Relaxed structures from a DFT study of Ta on La's site in LaAlO3 (R-3c)

They can include metastable forms and reference structures, such as a clean host or a free molecule. Learned potentials proposed many of the starting structures, and made any amorphous part.

A periodic cell (Al40La39O120Ta, atomic moments summing to 1.5 μB), relaxed in r2SCAN:
200
Lattice="-2.6844 -4.6495 13.1107 8.0532 7.7492 8.7405 -13.4219 1.5498 4.3702" pbc="T T T"
Al -0.005 0.013 0.022
O -2.949 0.091 3.157
La -5.372 0.03 3.253
O 1.407 2.583 3.349
Al -2.641 1.536 4.317
Al -8.06 1.571 4.37
O -1.236 0.524 5.19
La -2.715 -1.534 5.448
O -6.718 0.651 5.388
O 1.288 0.823 5.433
La -5.348 3.097 5.444
La -0.008 3.088 5.398
O -3.985 0.822 5.496
O -9.419 0.913 5.532
O 2.868 3.047 5.528
O -7.85 3.089 5.485
O -2.491 3.009 5.558
Al -10.746 0.027 6.526
Al -5.358 0.005 6.549
Al -2.677 4.644 6.549
Al -0.009 0.023 6.618
Al 2.678 4.657 6.55
O -0.206 1.616 7.543
O -6.689 -0.828 7.627
O -1.34 -0.821 7.597
O -11.116 1.608 7.578
La -8.014 1.567 7.633
O -5.515 1.601 7.585
O -9.367 3.74 7.599
O -3.989 3.811 7.638
O 1.399 3.784 7.642
La 5.377 6.228 7.647
O -9.387 -0.569 7.731
O -4.014 -0.623 7.724
La -2.726 1.575 7.673
O -6.684 4.032 7.712
O -1.3 4.064 7.715
O 4.085 4.066 7.713
Ta -13.104 1.144 8.223
Al -8.053 -1.535 8.732
Al -2.695 -1.535 8.732
Al -10.749 3.126 8.718
Al -5.371 3.118 8.741
Al -0.004 3.115 8.724
O -1.367 -2.451 9.737
O -9.443 2.154 9.723
O 6.608 7.034 9.719
O -4.067 -2.229 9.837
La -5.366 0.004 9.84
O -4.065 2.186 9.759
O 1.283 2.153 9.756
O -6.749 2.411 9.836
O -1.388 2.427 9.83
La -8.051 4.662 9.831
La -2.683 4.664 9.832
La 2.692 4.668 9.828
O -1.397 6.823 9.774
O 3.954 6.782 9.766
O 1.277 7.098 9.835
O -13.23 -0.061 9.924
La -10.655 -0.02 9.874
O -7.89 -0.036 9.893
O -2.522 -0.018 9.871
La -0.011 0.006 9.86
O -5.208 4.624 9.886
O 0.175 4.626 9.878
Al -5.369 -3.09 10.921
Al -8.051 1.563 10.918
Al -2.689 1.566 10.92
Al 2.674 1.553 10.917
Al -5.37 6.215 10.917
Al 0 6.212 10.922
Al 5.408 6.259 10.929
O -8.235 3.159 11.936
O 2.524 3.15 11.95
O -5.527 7.806 11.925
O -3.984 -3.702 12.05
La -8.032 -1.554 12.035
O -10.928 -1.499 11.951
O -5.544 -1.495 11.952
La -2.695 -1.547 12.025
O -0.167 -1.496 11.952
O -9.37 0.712 11.996
O -3.999 0.713 11.985
O 1.381 0.701 12.006
La -10.725 3.126 12.032
La -5.369 3.119 12.027
La -0.005 3.115 12.012
O -2.856 3.154 11.958
O -1.28 5.335 12.018
O -6.654 5.352 12.026
La -2.698 7.777 11.991
O -0.186 7.784 11.994
O -6.681 0.949 12.085
O -1.302 0.946 12.065
O -12.061 0.966 12.108
O 4.14 5.338 12.053
O -3.964 5.609 12.058
O 1.414 5.6 12.051
Al -10.742 0.013 13.115
Al -5.367 0.014 13.105
Al -0.004 0.008 13.108
Al -8.045 4.665 13.115
Al -2.688 4.666 13.11
Al 2.688 4.659 13.105
O -4.012 8.352 14.031
O -9.425 -0.928 14.112
O -4.049 -0.894 14.103
O -6.776 3.693 14.128
La -10.734 -3.091 14.199
O -7.858 -3.126 14.247
La -5.289 -3.113 14.231
O -2.535 -3.093 14.202
O -12.113 -0.688 14.215
O -6.745 -0.671 14.223
O -1.381 -0.678 14.198
La -8.051 1.544 14.203
O -5.192 1.534 14.249
La -2.687 1.54 14.195
O 0.158 1.529 14.247
La 2.677 1.544 14.204
O -1.405 3.723 14.151
O 3.953 3.706 14.159
O -9.456 3.968 14.187
O -4.09 3.997 14.198
O 1.274 3.983 14.181
La 0.013 6.218 14.188
La -5.37 6.274 14.189
O -10.565 1.517 14.258
O -7.855 6.151 14.321
O -2.505 6.174 14.275
O 2.837 6.165 14.258
Al -2.689 -1.565 15.296
Al -13.427 -1.536 15.293
Al -8.051 -1.544 15.29
Al -5.378 3.124 15.282
Al -0.003 3.119 15.283
O -14.741 -2.382 16.344
O -9.383 -2.405 16.338
O -8.245 0.051 16.326
O -2.841 0.092 16.297
O -5.575 4.74 16.292
O -0.169 4.717 16.319
O 5.201 4.695 16.326
O -4.067 -2.249 16.353
La -10.749 0 16.396
La -5.357 -0.005 16.365
La -0.016 0.034 16.375
O -6.67 2.257 16.379
O -1.291 2.278 16.395
O -9.357 2.496 16.442
O -3.986 2.535 16.449
O 1.396 2.504 16.422
La -8.09 4.627 16.375
La -2.67 4.648 16.369
La 2.682 4.664 16.388
O -4.031 6.975 16.387
O -12.061 -2.171 16.453
O -6.714 -2.144 16.495
O -6.557 7.353 16.493
Al -8.055 1.552 17.474
Al -2.685 1.562 17.473
Al 2.679 1.554 17.474
Al -5.386 6.14 17.485
O -12.124 0.625 18.505
O -6.746 0.603 18.496
O -1.396 0.605 18.504
O -4.082 5.241 18.485
O 1.301 5.279 18.5
O -6.791 5.535 18.538
La -13.496 -1.543 18.577
O -9.438 0.883 18.587
O -4.079 0.853 18.554
O 1.276 0.876 18.563
O -7.881 3.065 18.62
La -5.374 3.07 18.569
O -2.514 3.055 18.636
La 0.004 3.106 18.576
O 2.846 3.074 18.606
O -1.389 5.505 18.568
Al -10.747 -0.001 19.653
Al -2.687 4.646 19.66
Al -8.061 4.654 19.657
O -10.923 1.577 20.71
O -5.536 1.602 20.682
O -0.19 1.6 20.694
O -3.978 3.797 20.749
O 1.383 3.79 20.735
La -8.061 1.554 20.751
La -2.685 1.553 20.753
O -9.342 3.773 20.75
O -6.655 4.055 20.788
O -1.294 4.06 20.816
La -5.38 6.19 20.782
Al -5.371 3.107 21.835
Al 0.005 3.111 21.848
O -9.456 2.163 22.883
O -6.766 2.423 22.916
O -5.209 4.632 22.972
La -8.062 4.662 22.952

A periodic cell (Al40La39O120Ta, charge -1, atomic moments summing to 0.8 μB), relaxed in r2SCAN:
200
Lattice="-2.6844 -4.6495 13.1107 8.0532 7.7492 8.7405 -13.4219 1.5498 4.3702" pbc="T T T"
O -1.364 2.253 3.195
La -5.376 0.017 3.286
O -2.928 -0.044 3.346
O 1.416 2.499 3.281
Al -2.654 1.54 4.354
Al -8.057 1.565 4.375
La -2.645 -1.49 5.433
O -6.743 0.7 5.442
La -0.018 3.032 5.388
O -2.553 3.169 5.391
O 2.889 3.151 5.384
O -4.076 0.946 5.531
La -5.342 3.103 5.451
O -1.442 0.776 5.557
O -9.41 0.974 5.569
O 1.357 1.009 5.638
Al -10.653 -0.005 6.535
Al 0.001 0.02 6.479
Al 2.671 4.642 6.542
Al -5.359 0.004 6.551
Al -2.684 4.649 6.554
Ta -13.231 0.775 7.306
O -1.288 -0.98 7.53
O -9.372 3.654 7.549
O -6.669 -0.927 7.572
La -2.676 1.557 7.629
O -4.001 3.726 7.578
O 1.365 3.708 7.557
La 5.344 6.199 7.617
O -9.345 -0.653 7.681
O -3.987 -0.695 7.662
O -11.092 1.467 7.703
O -5.536 1.516 7.707
La -8.012 1.566 7.655
O -1.315 3.939 7.652
O 4.043 3.948 7.656
O -6.683 3.963 7.665
O 2.511 6.151 7.714
O -0.162 1.478 7.752
Al -2.676 -1.551 8.726
Al -8.046 -1.541 8.741
Al -10.804 3.078 8.72
Al -5.364 3.11 8.743
Al -0.001 3.1 8.727
O -13.259 0.137 9.58
O -2.497 0.053 9.748
O -1.366 -2.396 9.803
La -10.743 0.017 9.836
O -7.854 0.034 9.787
La -5.354 0.006 9.835
La 0.005 0.006 9.809
O -9.436 2.206 9.771
O -4.069 2.251 9.826
O 1.309 2.27 9.828
La -8.069 4.649 9.82
O -5.19 4.697 9.78
La -2.682 4.655 9.832
O 0.172 4.706 9.756
La 2.689 4.658 9.822
O -1.37 6.908 9.822
O 4.046 6.936 9.782
O -4.047 -2.162 9.922
O -6.749 2.492 9.898
O -1.38 2.508 9.909
O 1.331 7.139 9.92
O 6.792 7.155 10.049
Al -5.376 -3.098 10.931
Al -8.054 1.549 10.919
Al -2.683 1.561 10.917
Al 2.678 1.553 10.918
Al -5.376 6.209 10.923
Al 0.003 6.202 10.923
Al 5.348 6.215 10.932
O -9.358 0.613 11.941
O -3.991 0.618 11.931
O 1.374 0.614 11.939
O -6.702 5.274 11.918
O -1.31 5.262 11.932
O 4.039 5.268 11.917
La -8.049 -1.557 12.02
La -2.688 -1.534 12.019
O -12.058 0.789 11.975
O -6.674 0.871 12.034
O -1.305 0.867 12.019
La -10.754 3.108 12.006
La -5.374 3.115 12.022
La -0.001 3.102 12.009
O -3.986 5.524 12.035
O 1.365 5.5 12.038
La -2.688 7.752 12.002
O -4.043 -3.819 12.069
La -13.418 -1.558 12.055
O -10.89 -1.61 12.099
O -5.553 -1.584 12.073
O -0.181 -1.587 12.071
O -8.234 3.063 12.062
O -2.867 3.068 12.076
O 2.517 3.056 12.08
O -5.569 7.734 12.066
O -0.186 7.709 12.088
Al -2.686 -4.614 13.098
Al -10.737 -0.003 13.101
Al -5.371 0.009 13.107
Al -0.003 0.002 13.103
Al -8.062 4.662 13.101
Al -2.677 4.655 13.111
Al 2.695 4.655 13.106
O -7.878 -3.042 14.129
O -2.517 -2.987 14.055
O -10.591 1.603 14.117
O -5.199 1.611 14.13
O 0.181 1.597 14.141
O 2.86 6.245 14.139
O -7.918 6.275 14.118
O -2.459 6.255 14.144
La -10.727 -3.1 14.202
O -9.427 -0.835 14.193
O -4.062 -0.824 14.178
La -2.69 1.546 14.202
La -8.056 1.557 14.197
La 2.683 1.556 14.198
O -6.752 3.814 14.195
O -1.361 3.799 14.174
O 4.004 3.803 14.174
La -5.382 6.206 14.19
La 0.038 6.196 14.192
O -4.02 8.486 14.171
La -5.319 -3.09 14.263
O -12.11 -0.613 14.275
O -6.747 -0.599 14.277
O -1.384 -0.59 14.259
O -9.424 4.042 14.28
O -4.034 4.033 14.3
O 1.323 4.036 14.279
Al -2.689 -1.579 15.301
Al -13.425 -1.542 15.301
Al -8.055 -1.543 15.292
Al -5.37 3.099 15.3
Al 0.004 3.107 15.288
O -14.752 -2.484 16.283
O -9.379 -2.484 16.297
O -6.689 2.159 16.3
O -1.316 2.191 16.312
O -3.973 6.787 16.317
O -12.06 -2.245 16.409
O -6.7 -2.249 16.401
La -10.747 -0.003 16.394
La -5.36 -0.017 16.381
O -2.854 -0.019 16.432
La -0.022 -0.001 16.381
O -9.366 2.4 16.387
O -4 2.398 16.407
O 1.373 2.422 16.407
La -8.068 4.642 16.378
La -2.68 4.623 16.38
O -0.181 4.63 16.429
La 2.691 4.659 16.383
O -6.713 7.006 16.417
O -8.234 -0.043 16.458
O -5.542 4.577 16.498
O 5.178 4.592 16.466
Al -2.689 1.546 17.479
Al -8.056 1.556 17.474
Al 2.68 1.552 17.47
Al -5.384 6.139 17.526
O -10.533 -1.492 18.498
O 2.873 3.145 18.506
O -7.874 3.163 18.494
O -2.525 3.152 18.506
O 1.318 5.342 18.538
La -13.476 -1.54 18.605
O -12.12 0.69 18.553
O -6.75 0.724 18.57
O -1.374 0.709 18.552
La -5.369 3.079 18.58
La -0.004 3.11 18.565
O -4.063 5.38 18.592
O -1.373 5.588 18.644
O -4.062 0.942 18.65
O -9.434 0.961 18.651
O 1.313 0.954 18.656
O -6.729 5.616 18.691
Al -10.747 -0.004 19.656
Al -8.055 4.661 19.662
Al -2.683 4.651 19.672
O 1.345 3.717 20.643
La -2.682 1.529 20.748
O -9.373 3.705 20.662
O -3.998 3.708 20.681
O -10.938 1.499 20.818
La -8.06 1.547 20.755
O -5.537 1.506 20.826
O -6.688 3.943 20.777
O -1.316 3.941 20.771
Al -5.367 3.099 21.849
Al 0.01 3.112 21.845
O -9.426 2.245 22.906
La -8.057 4.652 22.941
O -5.192 4.698 22.878
O -6.741 2.494 23.023

A periodic cell (Al40La39O120Ta, charge +1, atomic moments summing to 0.8 μB), relaxed in r2SCAN:
200
Lattice="-2.6844 -4.6495 13.1107 8.0532 7.7492 8.7405 -13.4219 1.5498 4.3702" pbc="T T T"
O -1.335 2.221 3.218
La -5.372 0.022 3.291
O 1.42 2.528 3.3
O -2.875 -0.063 3.374
Al -2.656 1.541 4.364
Al -8.059 1.565 4.373
La -0.031 3.061 5.403
O -2.578 3.175 5.385
O 2.901 3.158 5.395
La -2.688 -1.489 5.472
O -6.769 0.698 5.458
O -4.092 0.938 5.519
La -5.346 3.102 5.454
O -1.453 0.786 5.575
O -9.462 0.984 5.551
O 1.332 1.045 5.634
Al -0.005 0.041 6.485
Al 2.673 4.645 6.546
Al -5.372 0.004 6.551
Ta -13.259 0.853 7.323
O -1.277 -1.003 7.52
O -6.685 -0.923 7.575
O -3.985 -0.709 7.649
La -2.684 1.559 7.641
O -9.379 3.634 7.555
O -3.991 3.726 7.593
O 1.381 3.709 7.576
O -1.304 3.937 7.633
La 5.324 6.193 7.598
O -9.393 -0.64 7.69
O -11.227 1.478 7.694
O -5.528 1.511 7.705
La -7.999 1.566 7.655
O -6.68 3.955 7.652
O 4.071 3.965 7.654
O 2.525 6.144 7.725
O -0.155 1.468 7.769
Al -2.679 -1.56 8.736
Al -8.057 -1.539 8.742
Al -10.816 3.105 8.734
Al -5.366 3.104 8.739
Al -0.004 3.099 8.729
O -13.264 0.235 9.457
O -2.499 0.042 9.747
O 0.158 4.711 9.75
O -1.38 -2.412 9.829
O -7.87 0.028 9.785
La -5.359 -0.012 9.831
La 0.006 0.005 9.815
O -9.468 2.185 9.757
O -4.083 2.243 9.838
La -8.064 4.643 9.823
La -2.677 4.646 9.825
La 2.672 4.65 9.821
O -5.199 4.692 9.775
O -1.381 6.918 9.837
O 4.058 6.935 9.801
O -4.052 -2.17 9.928
La -10.736 0.017 9.851
O 1.298 2.283 9.85
O -6.766 2.482 9.881
O -1.393 2.508 9.897
O 1.329 7.136 9.913
O 6.831 7.187 10.131
Al -5.376 -3.102 10.938
Al -8.064 1.54 10.911
Al 2.675 1.55 10.915
Al -2.68 1.553 10.915
Al -5.377 6.198 10.915
Al 0.01 6.199 10.92
Al 5.343 6.208 10.938
O -9.358 0.61 11.945
O -3.982 0.607 11.943
O -12.058 0.766 11.925
O 4.094 5.247 11.948
O -1.296 5.262 11.947
La -8.052 -1.564 12.014
La -2.683 -1.534 12.029
O 1.384 0.613 11.952
O -6.671 0.864 12.022
O -1.295 0.858 12.005
La -10.763 3.11 12.004
O -8.241 3.057 12.048
La -5.369 3.064 11.992
La 0.003 3.091 12.007
O -6.662 5.25 11.955
O -3.98 5.517 12.024
O 1.394 5.494 12.014
La -2.662 7.737 11.972
O -4.027 -3.822 12.093
La -13.416 -1.571 12.076
O -10.875 -1.617 12.1
O -5.55 -1.59 12.071
O -0.168 -1.597 12.075
O 2.54 3.049 12.087
O -2.858 3.059 12.072
O -5.57 7.706 12.124
O -0.176 7.703 12.092
Al -2.682 -4.622 13.1
Al -10.743 -0.006 13.095
Al -5.372 -0.006 13.107
Al -0.003 0.002 13.104
Al -8.067 4.645 13.093
Al -2.673 4.642 13.1
Al 2.696 4.647 13.109
O -2.483 -3.053 14.144
O -7.897 -3.046 14.124
O -10.616 1.608 14.099
O -5.202 1.59 14.135
O 0.16 1.594 14.145
La -5.394 6.093 14.104
O -2.499 6.249 14.145
O 2.838 6.244 14.137
O -7.862 6.277 14.131
La -10.718 -3.098 14.199
O -4.066 -0.865 14.18
O -9.437 -0.823 14.21
O -1.396 -0.607 14.243
La -8.063 1.537 14.187
La -2.687 1.532 14.2
La 2.676 1.553 14.205
O -6.756 3.8 14.19
O -1.392 3.793 14.194
O 3.981 3.804 14.207
La 0.038 6.187 14.184
La -5.342 -3.073 14.262
O -12.126 -0.615 14.253
O -6.752 -0.612 14.268
O -9.429 4.048 14.268
O -4.066 4.034 14.266
O 1.297 4.036 14.256
O -4.11 8.438 14.272
Al -2.685 -1.583 15.317
Al -13.421 -1.55 15.305
Al -8.055 -1.548 15.292
Al -5.376 3.084 15.294
Al -0.002 3.107 15.287
Al -2.611 7.735 15.259
O -14.721 -2.517 16.334
O -9.363 -2.49 16.31
O -6.679 2.164 16.312
O -1.313 2.202 16.33
O -4.066 6.864 16.257
O -6.683 -2.27 16.378
O -12.038 -2.248 16.386
La -10.738 -0.005 16.388
La -5.37 -0.017 16.387
O -2.864 -0.006 16.421
La -0.023 0.011 16.387
O -9.355 2.385 16.361
O -3.993 2.422 16.389
O 1.383 2.429 16.396
La -8.094 4.606 16.379
La -2.67 4.601 16.377
O -0.188 4.641 16.421
La 2.682 4.652 16.39
O -6.617 7.094 16.374
O -8.211 -0.053 16.465
O -5.549 4.611 16.46
O 5.184 4.586 16.476
Al 2.678 1.55 17.474
Al -8.057 1.551 17.475
Al -2.697 1.552 17.477
Al -5.396 6.143 17.514
O -10.552 -1.493 18.496
O 2.871 3.14 18.521
O -7.89 3.177 18.481
O -2.554 3.168 18.494
O 1.31 5.336 18.542
La -13.443 -1.504 18.592
O -12.132 0.691 18.569
O -6.764 0.739 18.591
O -1.393 0.713 18.57
O -9.446 0.962 18.64
O -4.08 0.951 18.635
O 1.296 0.963 18.645
La -5.376 3.072 18.578
La -0.013 3.114 18.569
O -4.067 5.436 18.574
O -1.381 5.58 18.633
O -6.752 5.653 18.659
Al -10.748 -0.006 19.657
Al -5.374 0.003 19.665
Al -8.063 4.662 19.665
Al -2.687 4.656 19.666
La -2.681 1.54 20.745
O -9.361 3.692 20.686
O -4.004 3.722 20.674
O 1.353 3.712 20.656
O -10.934 1.49 20.828
La -8.062 1.543 20.752
O -5.526 1.505 20.832
O -6.678 3.946 20.753
O -1.316 3.924 20.753
Al -5.371 3.099 21.842
Al 0.009 3.107 21.845
O -9.446 2.24 22.943
La -8.063 4.653 22.933
O -5.207 4.692 22.88
O -6.759 2.499 23.019

A periodic cell (Al16La15O48Ta, charge +2), relaxed in r2SCAN:
80
Lattice="-5.3688 3.0997 8.7405 -5.3688 -3.0997 -8.7405 0 -6.1993 8.7405" pbc="T T T"
Ta -5.658 -3.288 -5.241
O -5.133 -4.484 -3.54
O -6.653 -2.583 -3.479
O -4.055 -2.075 -3.114
Al -5.341 -3.108 -2.168
O -6.676 -4.087 -1.217
O -4.009 -3.832 -1.082
La -8.058 -1.579 -1.117
La -2.716 -1.558 -1.129
La -5.344 -6.259 -1.042
O -5.596 -1.625 -1.014
Al -10.663 0 0.027
Al -5.374 -0.015 0.01
O -9.261 -0.955 0.804
O -5.027 -7.653 0.93
O -3.922 -0.832 0.997
O -6.745 -5.633 1.098
O -7.795 -3.144 1.051
La -5.369 -3.134 1.082
O -2.429 -3.019 1.076
O -4.043 -5.208 1.179
O -6.701 -0.632 1.317
O -1.016 -0.551 1.585
Al -8.139 -1.624 2.117
Al -5.298 -6.259 2.175
Al -2.705 -1.566 2.219
O -9.46 -2.584 3.049
O -6.424 -7.534 3.188
La -8.089 -4.635 3.247
O -4.07 -2.48 3.157
O -9.086 -0.008 3.244
O -5.653 -4.701 3.308
La -2.694 -4.659 3.27
O -2.877 -0.072 3.338
La -5.343 -0.037 3.294
O -3.928 -6.682 3.369
O -6.837 -2.161 3.411
O -1.307 -2.078 3.455
Al -2.766 -7.692 4.399
Al -5.401 -3.122 4.378
Al -2.696 1.491 4.365
O -6.808 0.572 5.311
O -7.803 -6.239 5.357
O -3.994 -3.975 5.371
O -9.355 -3.918 5.377
O -5.196 -1.562 5.441
La -5.355 -6.162 5.455
O -2.417 -6.179 5.471
La -8.04 -1.601 5.502
O -6.683 -3.784 5.59
O -1.285 -3.727 5.614
La -2.753 -1.641 5.552
O -4.048 0.892 5.552
Al -8.045 -4.681 6.543
Al -2.673 -4.677 6.583
Al -5.401 -0.035 6.552
O -9.438 -5.591 7.433
O -4.074 -5.568 7.518
O -6.71 -0.945 7.563
O -6.756 -5.412 7.727
O -8.226 -3.166 7.702
O -2.884 -3.157 7.688
La -5.391 -3.143 7.676
O -4.013 -0.708 7.695
O -5.642 1.502 7.684
O -1.4 -5.409 7.848
Al -8.044 -1.566 8.745
Al -2.674 -1.603 8.751
La -8.028 -4.676 9.823
La -2.683 -4.676 9.838
O -5.18 -4.636 9.778
O -6.73 -2.428 9.803
La -5.35 -0.046 9.762
O -4.049 -2.202 9.918
Al -5.375 -3.138 10.916
O -6.727 -4.161 11.916
O -3.948 -3.81 12.034
O -5.604 -1.636 12.093
Al -5.345 -0.046 13.1
La -5.361 -3.12 14.202

A periodic cell (Al16La15O48Ta, charge +1, atomic moments summing to 0.8 μB), relaxed in r2SCAN with forces of up to 0.21 eV/Å left:
80
Lattice="-5.3688 3.0997 8.7405 -5.3688 -3.0997 -8.7405 0 -6.1993 8.7405" pbc="T T T"
Ta -5.421 -3.141 -4.886
O -6.784 -2.631 -3.373
O -4.279 -2.201 -3.415
O -5.082 -4.619 -3.284
Al -5.368 -3.119 -2.074
La -5.348 -6.238 -1.083
O -6.595 -4.064 -1.066
O -3.898 -3.644 -1.074
La -8.092 -1.538 -1.077
O -5.594 -1.55 -1.118
La -2.65 -1.51 -1.067
Al -5.368 -9.295 0.002
Al -8.048 -4.664 0.018
Al -2.677 -4.639 0.016
Al -5.381 -0.001 0.005
O -5.168 -7.665 0.917
O -9.44 -0.963 0.957
O -1.477 -0.616 0.987
O -4.138 -5.218 1.071
O -7.863 -3.105 1.086
La -5.383 -3.102 1.129
O -4.135 -0.969 1.062
O -6.839 -5.616 1.194
O -2.426 -3.096 1.205
O -6.804 -0.598 1.157
Al -5.329 -6.267 2.171
Al -8.121 -1.534 2.178
Al -2.666 -1.477 2.169
O -3.844 -6.749 3.203
La -2.698 -4.669 3.249
O -9.3 -2.531 3.246
O -2.959 0.041 3.211
O -6.371 -7.457 3.308
O -5.55 -4.693 3.308
La -8.054 -4.612 3.257
O -3.888 -2.463 3.31
O -6.641 -2.154 3.295
O -8.546 -0.008 3.277
La -5.356 -0.003 3.254
O -1.063 -1.748 3.372
Al -2.711 -7.746 4.318
Al -2.691 1.515 4.335
Al -10.689 -3.107 4.367
Al -5.368 -3.103 4.379
O -7.805 -6.249 5.409
O -9.474 -4.05 5.438
O -1.431 -3.676 5.397
O -6.872 0.595 5.429
O -4.113 0.919 5.446
O -2.562 -6.229 5.458
La -5.363 -6.14 5.478
O -4.103 -3.995 5.477
O -6.779 -3.757 5.469
La -7.998 -1.581 5.477
La -2.775 -1.61 5.507
O -5.235 -1.548 5.467
Al -8.047 -4.665 6.542
Al -2.686 -4.651 6.545
Al -5.388 -0.003 6.547
O -9.311 -5.602 7.568
O -3.948 -5.576 7.644
O -1.246 -5.284 7.568
O -8.232 -3.092 7.629
O -3.927 -0.626 7.631
O -5.554 1.551 7.588
O -6.639 -5.285 7.656
La -5.377 -3.109 7.689
O -2.831 -3.107 7.656
O -6.62 -0.914 7.673
La -8.1 -4.677 9.833
O -5.165 -4.654 9.831
La -2.664 -4.672 9.821
O -6.822 -2.517 9.826
O -4.137 -2.154 9.808
La -5.336 0.031 9.809
Al -5.368 -3.096 10.901
O -6.591 -4.072 12.021
O -3.872 -3.672 11.989
O -5.596 -1.501 11.98
La -5.38 -3.116 14.194

A periodic cell (Al16La15O48Ta, charge +2), relaxed in r2SCAN with forces of up to 0.10 eV/Å left:
80
Lattice="-5.3688 3.0997 8.7405 -5.3688 -3.0997 -8.7405 0 -6.1993 8.7405" pbc="T T T"
Ta -5.368 -3.094 -6.019
O -5.144 -4.697 -3.14
O -6.867 -2.492 -3.138
O -4.091 -2.101 -3.137
Al -5.368 -3.096 -2.177
La -5.348 -6.147 -1.114
La -8.019 -1.584 -1.112
La -2.732 -1.555 -1.112
O -6.603 -4.036 -1.01
O -3.938 -3.696 -1.011
O -5.563 -1.559 -1.011
Al -8.043 -4.665 0.011
Al -2.674 -4.631 0.011
Al -5.387 0.003 0.011
O -4.104 -5.292 1.093
O -7.901 -3.096 1.093
La -5.371 -3.097 1.092
O -4.098 -0.909 1.091
O -5.08 -7.878 1.19
O -6.792 -5.678 1.169
O -2.425 -3.044 1.172
O -9.648 -0.957 1.189
O -6.885 -0.578 1.168
O -1.369 -0.456 1.191
Al -5.306 -6.198 2.205
Al -8.084 -1.599 2.203
Al -2.71 -1.494 2.205
O -6.374 -7.617 3.245
O -0.952 -1.708 3.241
O -8.774 0.036 3.241
O -3.913 -6.705 3.333
O -5.599 -4.683 3.297
La -2.685 -4.663 3.303
La -8.064 -4.636 3.303
O -9.227 -2.548 3.33
O -3.879 -2.504 3.298
O -6.628 -2.104 3.298
La -5.351 0.014 3.302
O -2.967 -0.033 3.331
Al -2.768 -7.715 4.399
Al -5.368 -3.097 4.388
Al -10.669 -3.04 4.398
Al -2.669 1.463 4.4
O -7.806 -6.21 5.355
O -1.454 -3.649 5.356
O -6.847 0.567 5.354
La -5.351 -6.215 5.499
O -2.464 -6.184 5.489
O -9.494 -4.07 5.485
O -4.124 -4.034 5.474
O -6.799 -3.709 5.473
La -8.075 -1.565 5.494
O -5.18 -1.551 5.475
La -2.685 -1.525 5.498
O -4.146 0.961 5.488
Al -8.04 -4.666 6.538
Al -2.673 -4.626 6.539
Al -5.393 0 6.539
O -9.276 -5.629 7.635
O -6.632 -5.297 7.636
O -1.22 -5.21 7.638
La -5.372 -3.094 7.601
O -2.831 -3.092 7.638
O -6.644 -0.902 7.637
O -5.609 1.552 7.636
O -3.941 -5.557 7.654
O -8.216 -3.104 7.654
O -3.952 -0.63 7.655
La -7.97 -4.591 9.785
O -5.243 -4.644 9.82
La -2.777 -4.613 9.788
O -6.771 -2.435 9.818
O -4.091 -2.218 9.819
La -5.36 -0.1 9.791
Al -5.369 -3.098 10.915
O -6.664 -4.061 11.987
O -3.887 -3.737 11.989
O -5.555 -1.493 11.985
La -5.37 -3.099 14.164
Al -5.367 -3.096 17.346

A periodic cell (Al16La15O48Ta, charge +2), relaxed in HSE06:
80
Lattice="-5.3688 3.0997 8.7405 -5.3688 -3.0997 -8.7405 0 -6.1993 8.7405" pbc="T T T"
Ta -5.367 -3.1 -4.881
O -5.059 -4.51 -3.373
O -6.746 -2.653 -3.368
O -4.293 -2.125 -3.372
Al -5.368 -3.101 -2.04
La -5.348 -6.253 -1.073
O -6.579 -4.105 -1.077
O -3.897 -3.651 -1.075
O -5.628 -1.559 -1.069
La -8.106 -1.546 -1.073
La -2.65 -1.51 -1.071
Al -8.042 -4.675 0.017
Al -2.671 -4.633 0.018
Al -5.392 -0.001 0.018
O -5.125 -7.692 0.942
O -9.465 -1.008 0.945
O -1.509 -0.59 0.947
O -4.129 -5.212 1.073
O -7.819 -3.114 1.067
La -5.368 -3.1 1.133
O -4.153 -0.968 1.073
O -6.83 -5.66 1.208
O -2.414 -3.084 1.204
O -6.85 -0.554 1.21
Al -5.295 -6.26 2.156
Al -8.141 -1.586 2.155
Al -2.669 -1.459 2.155
O -3.845 -6.738 3.219
La -2.701 -4.663 3.25
O -9.28 -2.61 3.218
O -2.983 0.028 3.229
O -6.308 -7.613 3.316
O -5.568 -4.71 3.314
La -8.05 -4.637 3.253
O -3.878 -2.477 3.309
O -6.661 -2.132 3.309
O -0.988 -1.652 3.317
O -8.812 -0.041 3.317
La -5.357 -0.01 3.253
Al -2.717 -7.696 4.35
Al -10.673 -3.101 4.349
Al -5.368 -3.102 4.382
Al -2.713 1.492 4.351
O -7.781 -6.254 5.379
O -1.428 -3.603 5.38
O -6.898 0.567 5.383
O -2.517 -6.198 5.454
La -5.365 -6.099 5.511
O -9.48 -4.015 5.46
O -4.097 -3.992 5.478
O -6.775 -3.754 5.479
La -7.965 -1.611 5.512
O -5.229 -1.55 5.47
La -2.776 -1.594 5.507
O -4.104 0.92 5.464
Al -8.044 -4.668 6.543
Al -2.676 -4.637 6.544
Al -5.387 -0.004 6.544
O -9.302 -5.619 7.555
O -3.945 -5.59 7.637
O -1.226 -5.252 7.556
O -8.235 -3.098 7.642
O -3.933 -0.633 7.639
O -5.581 1.553 7.564
O -6.638 -5.289 7.658
La -5.369 -3.104 7.696
O -2.846 -3.113 7.662
O -6.626 -0.92 7.654
La -2.685 -4.675 9.801
La -8.072 -4.643 9.798
O -5.164 -4.644 9.818
O -6.807 -2.501 9.822
O -4.128 -2.151 9.825
La -5.346 0.009 9.796
Al -5.369 -3.102 10.907
O -6.624 -4.115 11.992
O -3.87 -3.689 11.994
O -5.617 -1.517 11.998
La -5.366 -3.104 14.203
Al -5.368 -3.101 17.469
